Q: What does r2SCAN+rVV10 give for the (1 0 -1) surface plane of Hf3NZr (P2/m, #10)?
A: The WF is 4.3 eV.

Q: What does G0W0 with spin-orbit coupling give for InSbSe3 (Cmc2_1, #36)?
A: The calculated band-gap energy is 1.4 eV.
When InSbSe3 (Pnma) is measured, the band gap is 0.92 eV (optical measurement).

Q: What does DFT-r2SCAN give for Hf2Pd2In (P4/mbm)?
A: The compression modulus is 147 GPa.

Q: What does DFT-r2SCAN give for CdLaNi (P-62m, #189)?
A: The shear modulus G is 25 GPa and the elastic modulus (E) is 68 GPa.

Task: estimate the DFT-r2SCAN result for the (1 3 2) surface plane of BaO2Zn (Cmcm, #63).
Answer: surface energy γ 0.8 J m-2

Task: estimate the r2SCANh result for Al15GaSe8Si8 (C2, #5).
Answer: volume 23 A^3/atom

Q: What does the study of a defect (r2SCAN, along one configuration coordinate) give for a Ge substitutional on vanadium in O12SnV4 (C2, #5)?
A: The full width at half-maximum (FWHM) of the defect-related PL band at 300 K is 0.74 eV and the defect Huang-Rhys factor S is 21.4.

Q: What does DFT-r2SCAN give for the (116) surface of Hg2Cd2ZnSe5 (I-4m2)?
A: The surface energy γ is 0.3 J m-2.

Q: What does DFT-r2SCAN give for GaSrZn3 (I4mm, #107)?
A: The net spin moment is 0.0 μB per atom.

Q: What does DFT-r2SCAN give for NbIrZn (Pnma)?
A: The shear modulus G is 58 GPa and the elastic modulus (E) is 153 GPa.

Task: estimate the DFT-r2SCAN result for SnGeO4 (Cmmm).
Answer: compression modulus 230 GPa

Task: estimate the DFT-r2SCAN result for O9ScV3 (C2/c, #15).
Answer: shear modulus G 24 GPa and elastic modulus (E) 58 GPa

Task: estimate the r2SCAN, against HSE06's band edges result for an Ir substitutional on Ge in Be2GeN4Si (I-4, #82).
Answer: donor transition level below the conduction band minimum 2.10 eV, acceptor ionization energy 3.41 eV and energy separation between the deepest defect level and the nearest band edge 2.10 eV

Task: estimate the DFT-PBEsol result for Ru5Si3Zr2 (R-3m, #166).
Answer: enthalpy of formation -0.7 eV/atom

Task: estimate the r2SCAN+rVV10 result for Ce4Te3S4 (C2/m).
Answer: enthalpy of formation -2.0 eV/atom

Q: What does DFT-r2SCAN give for the (0001) surface plane of RbTe2Y (P6_3/mmc, #194)?
A: The surface energy γ is 0.4 J m-2.